DFT results

monoclinic AsB2N (space group C2/m), under biaxial strain of -3% in the (001) plane, other dimensions fixed
functional: vdW-DF-C09
average DOS within approximately ±0.2 eV of the Fermi level: 0.111 states/eV per atom

4H-SZn, +2.4% equibiaxial strain in (0001)
functional: Stillinger-Weber (force field)
energy difference ΔE with respect to the unstrained lattice: 6.581 meV atom⁻¹
average in-plane stress (σ_xx + σ_yy)/2 (tensile > 0): 2.316 GPa

tetragonal AsIn2P (space group P-4m2), pressurized to 2 GPa
functional: optB88-vdW
volume per atom: 27.0 Å3/atom

tetragonal InN3ScY (space group I4mm)
functional: DFT-PBE
remark: doubtful
CBM effective mass: 0.30 mₑ

LaCu2 (space group P6/mmm)
functional: DFT-PBEsol
volume per atom: 19.8 Å3/atom
experimental value: volume = 20.81 Å³/atom (diffraction)

trigonal Mg6S5Se (space group P3m1), -2% equibiaxial strain in (10-10)
functional: DFT (LDA)
calculated E_g (direct): 2.381 eV

trigonal MoSiSn (space group P3212), -1% equibiaxial strain in (0001)
functional: r²SCAN+D3(BJ)
calculated E_g (direct): 0.603 eV

tetragonal AlO3Y (space group I4/mcm)
functional: DFT-PBE
remark: doubtful: it includes the strain energy of another functional's geometry
ΔE_f: -3.23 eV per atom
experimental value: AlO3Y (perovskite, Pnma): formation enthalpy = -1813.4 kJ/mol (298 K)

W2Re2S4TeSe3 (space group Pm)
functional: PBE+D3(BJ)
volume per atom: 19.0 Å3/atom

anatase HfO2 (space group I41/amd)
functional: DFT-PBEsol
calculated E_g (direct): 4.644 eV
experimental value: HfO2 (monoclinic, P21/c): smallest direct gap = 5.61 eV (powder, 300 K, diffuse reflectance)

tetragonal Be3O4Zn (space group I-42m)
functional: r²SCAN+rVV10
ΔE_f: -2.60 eV per atom

Ca3AsPO8 (space group R3m), +2% uniaxial strain along [11-20]
functional: DFT-PBE
calculated bandgap energy: 4.26 eV

trigonal GaN3Y2 (space group P3m1)
functional: DFT-PBE
volume per atom: 16.2 Å3/atom

HfMo2N3 (space group C2/m), C2/m order with 50% unlike pairs
functional: DFT-PBE
theoretical density: 10.64 g/cm³
⟨d_NN⟩: 2.182 angstrom
unit cell dimension a: 12.60 angstrom
unit-cell edge length b: 2.966 angstrom
c lattice constant: 7.620 angstrom
∠(a, c) of the conventional cell: 115.3 deg

hexagonal LaMn3Si2 (space group P6/mmm), NSP calculation
functional: DFT-PBEsol
calculated bandgap energy: 0.00 eV

hexagonal NiSe, pressurized to 3 GPa
functional: hybrid DFT (HSE06)
calculated bandgap energy: 0.00 eV